DFT results

formula	space group	system	method	result	experiment
FePd2Co	Cm, No. 8	-	MACE-MPA-0 (machine-learned potential)	formation energy 0.00 eV per atom	-
TaSnS3Se	P3m1	on the lattice of VSnS3Se	r2SCAN+rVV10	computed band gap 0.00 eV	-
WC-type NbN	P-6m2	at 8 GPa	PET-OMat-S (machine-learned potential)	volume 10.8 Å³ per atom	NbN (P-6m2) at ambient pressure: volume 10.44 Å³/atom (diffraction)
CrNbS2Se2	P3m1	-	rev-vdW-DF2	density 5.380 g/cm³; mean distance to the nearest neighbour 2.435 Å; lattice constant a 3.262 Å; lattice constant c 12.29 Å; mean distance from the Nb site to its 6 nearest neighbours 2.517 Å	-